DFT results

We ran PET-OMat-S (machine-learned potential) on orthorhombic Pb2Cd2SeTe3 [Pmmm] and found that its heat of formation is -0.36 eV atom⁻¹.

We ran r2SCAN+D3(BJ) on NaCl-type HgS and found that its cell volume per atom is 20.7 Å3/atom. As measured, HgS (F-43m) has a volume of 25.05 Å³/atom (diffraction).

When triclinic Na4TeO5 [P-1] (at 8 GPa) is calculated with DFT-PBE, the largest O–ligand distance in the first coordination shell is 2.089 Å and the change in cell volume is -10.29 %.

When orthorhombic tungsten vanadium oxide (WVO4) [Cmmm] is calculated with DFT-PBE (remark: not the ground state), the average DOS within approximately ±0.2 eV of the Fermi level is 0.418 states/eV per atom, the spin polarization near the Fermi level is 43.81 % and the maximum spin magnetic moment on a single atom is 1.756 μB.

When cubic lithium hydride (LiH) [Fm-3m] (-1% biaxial strain in the (001) plane) is calculated with MACE-MPA-0 (machine-learned potential), the E(ε) − E(0) is 0.499 meV/atom and the mean in-plane stress σ∥ (positive = tensile) is -1.036 GPa.

When cubic intermetallic Ni2AgSn [Fm-3m] (+1.2% biaxial strain in the (110) plane) is calculated with DFT (LDA), the theoretical band gap is 0.00 eV.

When tetragonal K2Ca2AsSb [P4mm] is calculated with WC, the theoretical smallest valence-to-conduction band gap at the same k-point is 1.370 eV.

When triclinic lithium nickel tungsten oxide (Li2NiW2O8) [P-1] (-0.5% biaxial strain in the (010) plane) is calculated with DFT-PBEsol, the largest Ni–ligand distance in the first coordination shell is 2.113 Å and the εzz (z normal to the (010) plane) is 0.388 %.